DFT results

Q: What does PBEsol give for RhRbS$_2$ [#164]?
A: The bulk modulus B is 72 GPa.

Task: estimate the rVV10 result for ZrTi3P2Se4 [Pm].
Answer: bulk modulus B 53 GPa

Task: estimate the PBEsol result for NiSc$_2$Sb [#38].
Answer: bulk modulus B 97 GPa

Task: estimate the PBEsol result for ZrRbKClI$_3$Br$_2$ [#1].
Answer: bulk modulus B 10 GPa

Task: estimate the N12 result for Rb$_6$Cs$_2$TeSe$_3$ [#42].
Answer: bulk modulus B 12 GPa

Task: estimate the PBEsol result for GaBa$_2$O$_3$Cl [#129].
Answer: bulk modulus B 70 GPa

Q: What does PBEsol give for Ni$_2$PtCu$_3$ [#156]?
A: The bulk modulus B is 206 GPa.

Q: What does r2SCAN give for θ-CuAl$_2$?
A: The bulk modulus B is 114 GPa.
Experiment gives it a bulk modulus of 117 GPa (powder, equation of state fit).

Task: estimate the PBEsol result for Pb$_3$HgS$_3$Se [#47].
Answer: bulk modulus B 61 GPa

Task: estimate the PBEsol result for PbCo$_2$Fe [#225].
Answer: bulk modulus B 161 GPa

Task: estimate the PET-OMat-S (machine-learned potential) result for Sc4Fe3RuIn4 [Imm2].
Answer: bulk modulus B 96 GPa

Task: estimate the PBEsol result for CuIr$_2$Ta [#139].
Answer: bulk modulus B 291 GPa